Q: What does Meep, on r²SCAN+rVV10 give for hexagonal NRe$_3$ [P-6m2, hexagonal]?
A: The WGP ER (λ = 365 nm) is 52.8 dB and the transmittance of the wire-grid polariser at a wavelength of 365 nm is 55 %.

Task: estimate the r²SCAN, of the electrons alone, at long wavelengths result for α-Na$_2$O$_4$U.
Answer: optical anisotropy Δn 0.471 and refractive index n 1.892

Task: estimate the r2SCAN result for a monoclinic B$_3$MoY(012) slab [P2$_1$/m, monoclinic].
Answer: work function 3.48 eV

Task: estimate the HSE06 result for monoclinic Al$_2$O$_4$Sr [P2$_1$/c, monoclinic].
Answer: theoretical band-gap energy 6.14 eV
Experiment gives Al2O4Sr (P21) a band gap of 6.5 eV.

Task: estimate the r2SCAN result for tetragonal RbSn [I4$_1$/acd, tetragonal] (temperature: 600, carriers: holes, doping: 19).
Answer: hole mobility μ$_h$ at 600 K along the second-highest-mobility axis (AMSET) 3 cm2/V·s, relative contribution of polar optical phonons to hole scattering in the pure crystal at 600 K 98 %, hole POP scattering rate at 600 K (undoped crystal) 298.4 per ps, AMSET-calculated mobility at 600 K for a hole concentration of 10¹⁹ cm⁻³ 3 cm2/V·s, AMSET electrical conductivity at 600 K for a hole concentration of 10¹⁹ cm⁻³ 5 S/cm and peak thermoelectric power factor (PF) for holes along the most favorable axis calculated with AMSET at 600 K 1.2 μW/(cm K²)

Q: What does Boltzmann equation in r²SCAN give for wolframite-type O$_4$ScTa?
A: The relative coherence contribution to the lattice thermal conductivity at 300 K (BTE, r2SCAN) is 4.09 %, the anisotropy factor κ$_{lat}$(max)/κ$_{lat}$(min) at T = 300 K from the BTE with the r2SCAN meta-GGA is 1.77, the minimum over directions of the lattice thermal conductivity κ$_l$ at 300 K from r2SCAN Boltzmann transport is 6.74 W/(m K), the r2SCAN BTE mode-averaged phonon linewidth normalized by frequency at 300 K is 1.58 % and the directionally averaged lattice contribution to the thermal conductivity at 300 K (DFT, r2SCAN) is 9.44 W/(m K).

Q: What does r2SCAN give for cubic AsBaPd [P2$_1$3, cubic]?
A: The total magnetic moment per atom is 0.00 μB per atom.

Q: What does HSE06 give for trigonal NaO$_6$SbTe [P-31c, trigonal]?
A: The theoretical direct band gap is 4.63 eV.